WC run on tetragonal PdAu in P4/mmm, tetragonal, cell parameters taken from AuCu (remark: doubtful) finished: mean Fermi velocity = 4.841 10⁵ m/s
LDA run on tetragonal NbWCN in P4/mmm, tetragonal, cell parameters taken from TiNbCN (remark: doubtful) finished: mean Fermi velocity = 6.325 10⁵ m/s
r2SCAN run on hexagonal Si in P6₃/mmc, hexagonal (remark: doubtful) finished: mean Fermi velocity = 14.92 10⁵ m/s
LDA run on cubic PbAl₂ in Fm3̄m, cubic finished: mean Fermi velocity = 9.026 10⁵ m/s
r2SCAN run on trigonal CuAgNi in P3m1, trigonal (remark: doubtful) finished: mean Fermi velocity = 5.355 10⁵ m/s
PBEsol run on trigonal Zn₂SbBr in P3m1, trigonal (remark: doubtful) finished: mean Fermi velocity = 3.784 10⁵ m/s
PBE run on Ag in Fm-3m finished: mean Fermi velocity = 13.90 10⁵ m/s, shear modulus (Hill average) = 27.87 GPa, Young's modulus (Hill average) = 75.89 GPa, elastic constant C11 = 111.3 GPa, elastic constant C12 = 81.26 GPa, elastic constant C44 = 42.08 GPa; vs experiment: shear modulus 28.6 GPa, Young's modulus 75 GPa (293 K), C11 122.2 GPa (fcc, single crystal, 298 K, adiabatic), C12 93.7 GPa (single crystal, 298 K), C44 46.1 GPa
PBE run on rhombohedral In₂NSb in R3m, rhombohedral (remark: doubtful) finished: mean Fermi velocity = 5.176 10⁵ m/s
PBEsol run on rhombohedral Pb₂CGe in R3m, rhombohedral, applied [0001]–[11̄00] shear of +5.4% (remark: doubtful) finished: mean Fermi velocity = 7.865 10⁵ m/s
PBEsol run on cubic CaBa₃ in Fm3̄m, cubic (remark: doubtful) finished: mean Fermi velocity = 2.404 10⁵ m/s
PBEsol run on monoclinic Ti₂SiGe in P2/m, monoclinic, under uniaxial strain of -2.4% in the [100] direction (remark: doubtful) finished: mean Fermi velocity = 3.635 10⁵ m/s
revPBE run on cubic TiPtSi in F4̄3m, cubic finished: mean Fermi velocity = 1.798 10⁵ m/s, largest spin moment on one atom = 0.078 μB
PBEsol run on cubic BeCo₂Ti in Fm3̄m, cubic, +2.25% equibiaxial strain in (110), other strain components zero finished: mean Fermi velocity = 3.183 10⁵ m/s, energy relative to the unstrained cell = 14.57 meV/atom, mean in-plane stress, positive in tension = 9.868 GPa
PBE+D3 run on Ag2CuAl in P3m1, +0.8% uniaxial strain along [11-20] (remark: doubtful) finished: mean Fermi velocity = 9.354 10⁵ m/s
LDA run on L1₂-ordered AgPt₃, (110) in-plane biaxial strain of +1.5% (remark: doubtful) finished: mean Fermi velocity = 4.045 10⁵ m/s
PBE run on hexagonal VZrN₂ in P6̄m2, hexagonal (remark: doubtful) finished: mean Fermi velocity = 2.941 10⁵ m/s
PBE run on CoFePtNi in Pmmm (remark: doubtful) finished: mean Fermi velocity = 3.374 10⁵ m/s
PBEsol run on tetragonal NiCu₃ in I4/mmm, tetragonal, under uniaxial strain of -2% in the [100] direction finished: mean Fermi velocity = 5.562 10⁵ m/s, energy relative to the unstrained cell = 1.412 meV/atom, uniaxial stress, positive in tension = -1.886 GPa
PBEsol run on orthorhombic NbTaP₂ in Pmm2, orthorhombic, applied [001]–[010] shear of +5.4% (remark: doubtful) finished: mean Fermi velocity = 3.260 10⁵ m/s
PBE run on GdScTe2 in R-3m finished: mean Fermi velocity = 3.049 10⁵ m/s, largest spin moment on one atom = 6.842 μB
PBEsol run on orthorhombic GaIn₃ in Cmmm, orthorhombic, under 1 GPa pressure (remark: doubtful) finished: mean Fermi velocity = 10.81 10⁵ m/s
LDA run on rhombohedral InCu in R3̄m, rhombohedral (remark: doubtful) finished: mean Fermi velocity = 11.21 10⁵ m/s
PBE+D3(BJ) run on fcc Cu (remark: doubtful) finished: mean Fermi velocity = 11.00 10⁵ m/s
PBEsol run on rhombohedral AuYOSe in R3m, rhombohedral, cell parameters taken from YAgOSe finished: mean Fermi velocity = 1.880 10⁵ m/s
PBE run on hcp Cd in P63/mmc (remark: doubtful) finished: mean Fermi velocity = 13.18 10⁵ m/s
PBE+U run on hexagonal HoB₂ in P6/mmm, hexagonal, +2% equibiaxial strain in (0001), other strain components zero finished: mean Fermi velocity = 6.064 10⁵ m/s, largest spin moment on one atom = 3.980 μB, energy relative to the unstrained cell = 11.77 meV/atom, mean in-plane stress, positive in tension = 7.890 GPa
LDA run on ZnGeS2 in P4mm, on the lattice of ZnSnS2 finished: mean Fermi velocity = 4.590 10⁵ m/s
PBEsol run on trigonal FeCrSTe in P3m1, trigonal finished: mean Fermi velocity = 1.844 10⁵ m/s, largest spin moment on one atom = 2.577 μB
optB88-vdW run on L10 NiCu in P4/mmm, -1% uniaxial strain along [110] finished: mean Fermi velocity = 2.807 10⁵ m/s, energy relative to the unstrained cell = 0.277 meV/atom, uniaxial stress, positive in tension = -0.876 GPa
PBE run on Cu3Au-type ZnPt₃, cell parameters taken from Pt₃Ag (remark: doubtful) finished: mean Fermi velocity = 3.806 10⁵ m/s
PBE run on cubic Pb₃Tl in Fm3̄m, cubic (remark: doubtful) finished: mean Fermi velocity = 9.545 10⁵ m/s
PBE run on hexagonal Mn₂SSe in P6̄m2, hexagonal, under 10 GPa pressure finished: mean Fermi velocity = 2.452 10⁵ m/s, largest spin moment on one atom = 2.489 μB